Computed values

CoGaO3 [#63] | PBE+U | maximum site-projected spin moment 2.830 μB
GeN2OSi [#4], (100)-plane biaxial strain: +0.75% | GW (G₀W₀@PBE) | calculated band gap 5.61 eV
SnGe2C [P3m1] | vdW-DF | formation energy from the elements 0.46 eV atom⁻¹
GeSi3 [R3m], at 4 GPa | SCAN | volume per atom 19.9 Å³ per atom
AsIn4Sb3 [#115], P = 3 GPa | DFT (PBEsol) | calculated band gap 0.00 eV
ZrTaB2 [P4/mmm], on the lattice of ZrTaC2 | DFT (PBEsol) | density of states N(E) averaged over approximately EF ± 0.2 eV 0.283 states/eV per atom | average electron speed at the Fermi level 8.239 10⁵ m/s
GeSeSnTe [#160] | DFT-LDA | frequency of the lowest Γ-point optical mode (negative values denote imaginary frequencies) 69.46 cm⁻¹
ZrO2 [Pca21], +1.2% uniaxial strain along [100] | r2SCAN meta-GGA | total energy per atom referenced to zero strain 1.373 meV atom⁻¹ | uniaxial tensile stress (negative in compression) 3.436 GPa
MoSe2Te2W [#156], -2.4% uniaxial strain parallel to [1-100] | PBE+D3(BJ) | lattice parameter a 3.330 Å | c 13.31 Å | density 8.875 g/cm³ | avg. NN distance rNN 2.582 Å | minimum distance from Te to its nearest neighbors 2.693 Å | longest Te bond length in the first coordination shell 2.717 Å
GeSiSnTe6 [#9] | DFT (PBE) | average electron effective mass 0.49 m0
Ga5AlP5As [Cm], at 1.5 GPa | DFT-LDA (remark: doubtful) | average electron effective mass 0.24 m0
rutile cobaltous fluoride, (001)-plane biaxial strain: -4.5% | PET-OMat-S (machine-learned potential) | volume per atom 11.5 Å³ per atom [experiment: unstrained CoF2 (P42/mnm): volume = 11.68 Å³/atom (293 K, diffraction)]